Simulation summary

DFT-PBE run on Ga3PAs2 (No. 156), +0.75% isotropic strain within the (0001) plane (remark: without LO-TO splitting) finished: ω_max(Γ) = 340 cm^-1
PET-OMAD-S (machine-learned potential) run on Zr2Ga3Al3 (I-4m2) (remark: without LO-TO splitting) finished: ω_max(Γ) = 322 cm^-1
DFT-PBEsol run on rock-salt PbTe (Fm-3m), +2.4% uniaxial strain along [001] (remark: without LO-TO splitting) finished: ω_max(Γ) = 44 cm^-1 [expt.: unstrained PbTe (Fm-3m): highest zone-centre phonon 31.69 cm⁻¹ (300 K, zone-centre TO phonon)]
DFT (LDA) run on EuGe2-type CaSi2 (No. 164), -1.5% isotropic strain within the (11-20) plane (remark: without LO-TO splitting) finished: ω_max(Γ) = 454 cm^-1 [expt.: unstrained CaSi2 (layered Zintl phase, R-3m): highest zone-centre phonon 415 cm⁻¹ (powder, Raman spectroscopy)]
Tersoff (force field) run on 2H-Si (remark: without LO-TO splitting) finished: ω_max(Γ) = 536 cm^-1 [expt.: highest zone-centre phonon 516 cm⁻¹ (4-layer polytype, powder, Raman at room temperature)]
DFT (r2SCAN) run on ordered HgS0.5Te0.5 (No. 123) (remark: without LO-TO splitting) finished: ω_max(Γ) = 165 cm^-1
MACE-MPA-0 (machine-learned potential) run on WVO4 (P2/c) (remark: without LO-TO splitting) finished: ω_max(Γ) = 680 cm^-1
DFT-PBE run on ZnO, [1-100] axis strained uniaxially by -1.6% (remark: without LO-TO splitting) finished: ω_max(Γ) = 512 cm^-1 [expt.: ZnO (P63mc): highest zone-centre phonon 552 cm⁻¹ (the silent B1 mode, at 10 K, by inelastic neutron scattering, on a single crystal)]